Calculated properties

Q: What does rev-vdW-DF2 give for monoclinic Ge3Cl8 (space group P21/c, No. 14) (+0.8% strain applied along the [010] axis)?
A: The length of lattice vector a is 6.889 Å, the cell length b is 6.331 Å, the lattice constant c is 13.20 Å, the crystal density is 3.102 g/cm³, the mean nearest-neighbor separation is 2.369 Å and the shortest Ge nearest-neighbour distance is 2.280 Å.

Q: What does PBEsol give for monoclinic Ta4Co6RhCu (space group Cm, No. 8) (under biaxial strain of -0.8% in the (100) plane)?
A: The length of lattice vector a is 8.426 Å, the cell length b is 4.723 Å, the lattice constant c is 7.603 Å, the crystal density is 13.65 g/cm³, the mean nearest-neighbor separation is 2.458 Å and the shortest Co nearest-neighbour distance is 2.314 Å.

Task: estimate the PBEsol result for hexagonal WN (space group P63/mmc, No. 194) (under biaxial strain of -4.5% in the (0001) plane).
Answer: length of lattice vector a 2.704 Å, lattice constant c 11.81 Å, crystal density 17.57 g/cm³, mean nearest-neighbor separation 2.132 Å, shortest W nearest-neighbour distance 2.116 Å and distance from tungsten to the furthest atom in its first coordination sphere 2.182 Å
Experimentally, unstrained WN (hexagonal, P-6m2) has a density of 15940 kg/m³.

Q: What does PBEsol give for tetragonal BaCuZrO4 (space group I4mm, No. 107) (external pressure of 2 GPa)?
A: The length of lattice vector a is 3.783 Å, the lattice constant c is 12.83 Å, the crystal density is 6.440 g/cm³, the mean nearest-neighbor separation is 2.081 Å, the shortest O nearest-neighbour distance is 1.892 Å and the distance from oxygen to the furthest atom in its first coordination sphere is 2.109 Å.

Q: What does PBEsol give for Ta2F (space group Fmmm)?
A: The length of lattice vector a is 3.328 Å, the cell length b is 4.319 Å, the lattice constant c is 13.10 Å, the crystal density is 13.44 g/cm³ and the mean nearest-neighbor separation is 2.064 Å.

Q: What does PBEsol give for monoclinic ordered In0.25Ga0.25Al0.5P (space group Cm, No. 8) (under biaxial strain of -4.5% in the (001) plane)?
A: The length of lattice vector a is 12.46 Å, the cell length b is 3.756 Å, the lattice constant c is 7.033 Å, the crystal density is 3.690 g/cm³, the mean nearest-neighbor separation is 2.334 Å and the shortest Ga nearest-neighbour distance is 2.296 Å.

Task: estimate the LDA result for orthorhombic CuGaSeTe (space group I212121, No. 24) (under biaxial strain of +2% in the (001) plane).
Answer: length of lattice vector a 5.831 Å, cell length b 5.841 Å, lattice constant c 11.12 Å, crystal density 5.962 g/cm³, mean nearest-neighbor separation 2.441 Å and shortest Se nearest-neighbour distance 2.395 Å

Q: What does PBE+D3(BJ) give for MoSSe (space group P-6m2) (+1.5% biaxial strain in the (0001) plane)?
A: The length of lattice vector a is 3.257 Å, the lattice constant c is 12.32 Å, the crystal density is 6.073 g/cm³, the mean nearest-neighbor separation is 2.474 Å, the shortest Mo nearest-neighbour distance is 2.425 Å and the distance from molybdenum to the furthest atom in its first coordination sphere is 2.522 Å.

Task: estimate the PBE+D3(BJ) result for orthorhombic CuO2 (space group Cmcm, No. 63).
Answer: length of lattice vector a 2.824 Å, cell length b 9.769 Å, lattice constant c 4.204 Å, crystal density 5.472 g/cm³ and mean nearest-neighbor separation 1.881 Å

Q: What does PBE give for PtNiSi2 (space group Pmc21)?
A: The length of lattice vector a is 3.475 Å, the cell length b is 5.861 Å, the lattice constant c is 5.409 Å, the crystal density is 9.344 g/cm³, the mean nearest-neighbor separation is 2.338 Å and the shortest Si nearest-neighbour distance is 2.317 Å.

Task: estimate the PBEsol result for tetragonal Ba2FeNbO6 (space group P4/mmm, No. 123) (under biaxial strain of -3% in the (001) plane) (remark: not the ground state).
Answer: length of lattice vector a 3.871 Å, lattice constant c 8.519 Å, crystal density 6.755 g/cm³, mean nearest-neighbor separation 2.108 Å, shortest Fe nearest-neighbour distance 1.936 Å and distance from iron to the furthest atom in its first coordination sphere 2.279 Å

Task: estimate the PBEsol result for orthorhombic NiCdGa4Bi4 (space group C222, No. 21) (external pressure of 4.5 GPa).
Answer: length of lattice vector a 6.359 Å, cell length b 11.38 Å, lattice constant c 6.170 Å, crystal density 9.568 g/cm³ and mean nearest-neighbor separation 2.665 Å

Q: What does PBE give for tetragonal IrO2 (space group P42/mnm, No. 136)?
A: The length of lattice vector a is 4.524 Å, the lattice constant c is 3.177 Å, the crystal density is 11.45 g/cm³ and the mean nearest-neighbor separation is 1.973 Å.
When IrO2 (P42/mnm) is measured, a = 4.49, c = 3.14 Å (rutile) and the density is 11.66 g/cm³ (tetragonal).

Task: estimate the PBEsol result for tetragonal ZrO2 (space group P42/nmc, No. 137) (under biaxial strain of +1.2% in the (001) plane).
Answer: length of lattice vector a 3.630 Å, lattice constant c 5.152 Å, crystal density 6.029 g/cm³, mean nearest-neighbor separation 2.088 Å, shortest Zr nearest-neighbour distance 2.088 Å and distance from zirconium to the furthest atom in its first coordination sphere 2.088 Å
Measurements on unstrained ZrO2 (tetragonal, P42/nmc) find a = 5.11 Å (face-centred fluorite-type cell) and a density of 6.1 g/cm³ (theoretical density).

Task: estimate the PBE+U result for monoclinic CdGeFe2O5 (space group P21/m, No. 11).
Answer: length of lattice vector a 4.943 Å, cell length b 6.772 Å, lattice constant c 6.862 Å and interaxial angle β in the conventional cell 90.00 °

Task: estimate the PBE result for a 2D sheet of BiSbSeTe2.
Answer: length of lattice vector a 4.277 Å, mean nearest-neighbor separation 3.033 Å, separation of the outermost nuclei along the surface normal 7.191 Å, shortest Se nearest-neighbour distance 3.048 Å and distance from selenium to the furthest atom in its first coordination sphere 3.113 Å

Q: What does PBEsol give for orthorhombic Si3Ge2Sn (space group Imm2, No. 44)?
A: The length of lattice vector a is 4.030 Å, the cell length b is 4.030 Å, the lattice constant c is 17.11 Å, the crystal density is 4.162 g/cm³, the mean nearest-neighbor separation is 2.435 Å and the shortest Si nearest-neighbour distance is 2.390 Å.

Q: What does PBEsol give for tetragonal ordered PbS0.25Se0.75 (space group P4/mmm, No. 123)?
A: The length of lattice vector a is 4.278 Å, the lattice constant c is 12.14 Å, the crystal density is 8.207 g/cm³ and the mean nearest-neighbor separation is 3.004 Å.

Task: estimate the PBEsol result for trigonal MgZnPI (space group P3m1, No. 156).
Answer: length of lattice vector a 4.275 Å, lattice constant c 7.027 Å, crystal density 3.697 g/cm³, mean nearest-neighbor separation 2.442 Å, shortest Zn nearest-neighbour distance 2.223 Å and distance from zinc to the furthest atom in its first coordination sphere 2.223 Å

Q: What does LDA give for tetragonal GeBiSbTe4 (space group I-4m2, No. 119)?
A: The length of lattice vector a is 6.043 Å, the lattice constant c is 11.84 Å, the crystal density is 7.021 g/cm³ and the mean nearest-neighbor separation is 2.970 Å.

Q: What does PBE give for tetragonal SnWO5 (space group I4mm, No. 107)?
A: The length of lattice vector a is 5.327 Å, the lattice constant c is 9.348 Å, the crystal density is 4.790 g/cm³, the mean nearest-neighbor separation is 1.865 Å, the shortest O nearest-neighbour distance is 1.797 Å and the distance from oxygen to the furthest atom in its first coordination sphere is 2.021 Å.

Q: What does PBE give for orthorhombic ordered W0.75Mo0.25O3 (space group Pmmm, No. 47) (+0.5% strain applied along the [100] axis)?
A: The length of lattice vector a is 3.843 Å, the cell length b is 5.406 Å, the lattice constant c is 10.81 Å, the crystal density is 6.206 g/cm³, the mean nearest-neighbor separation is 1.913 Å and the shortest O nearest-neighbour distance is 1.906 Å.

Q: What does PBEsol give for geikielite (MgTiO3) (space group R-3, No. 148) (external pressure of 9 GPa)?
A: The length of lattice vector a is 4.987 Å, the lattice constant c is 13.57 Å, the crystal density is 4.096 g/cm³, the mean nearest-neighbor separation is 1.880 Å, the shortest Ti nearest-neighbour distance is 1.849 Å and the distance from titanium to the furthest atom in its first coordination sphere is 2.066 Å.
Measurements on MgTiO3 (R-3) at ambient pressure find a = 5.057, c = 13.903 Å (powder X-ray diffraction) and a density of 3.91 g/cm³ (single crystal, synthetic crystals, specific gravity).

Q: What does PBEsol give for NaCl-type CuCl?
A: The length of lattice vector a is 5.016 Å, the crystal density is 5.211 g/cm³, the mean nearest-neighbor separation is 2.508 Å and the shortest Cu nearest-neighbor distance is 2.508 Å.
Measurements on CuCl (sphalerite, F-43m) find a density of 4.139 g/cm³ (298 K, X-ray density).